Simulation summary

PdSn₂ (Fm3̄m), +1.5% uniaxial strain along [001] by MS0 → calculated E_gap 0.00 eV [experimental value: unstrained PdSn2 (I41/acd): band gap = 0 eV (a metal, no gap)]
Ga7Al (Fm-3m) by DFT-HSE06 → calculated E_gap 0.00 eV
Rb2PtS2 (Immm) by DFT-PBEsol → calculated E_gap 1.17 eV
K2ZrRuO6 (Fm-3m) by DFT-HSE06 (remark: doubtful: a missing or small moment may come from starting with too little spin, or none) → calculated E_gap 0.00 eV
PbHg₄Se₅ (Imm2) by evGW0@r2SCAN → calculated E_gap 0.98 eV
B3P2Sb (Imm2) by DSH+SOC → calculated E_gap 1.14 eV
Cs₂KAlCl₆ (Fm3̄m), on the lattice of Cs2KScCl6 by DFT-r2SCAN → calculated E_gap 5.17 eV
Ta₃W₂Mo (Cmmm) by DFT-r2SCAN → calculated E_gap 0.00 eV
Sr₃Ag₂Mg₂P₄ (P3̄m1), +1% biaxial strain in the (10-10) plane by TASK → calculated E_gap 0.91 eV
Mg3ZnSi4O12 (C2) by HSE12s → calculated E_gap 6.38 eV
ordered CuAl₀.₅Ga₀.₅O₂ (P3̄m1), 1 + 1 superlattice by DFT-HSE06 → calculated E_gap 2.89 eV [experimental value: CuAl0.5Ga0.5O2 (alloy, R-3m): band gap = 2.84 eV (optical absorption)]
SrHOI (P63mc), at 1.5 GPa by GW (G₀W₀@r2SCAN) → calculated E_gap 5.98 eV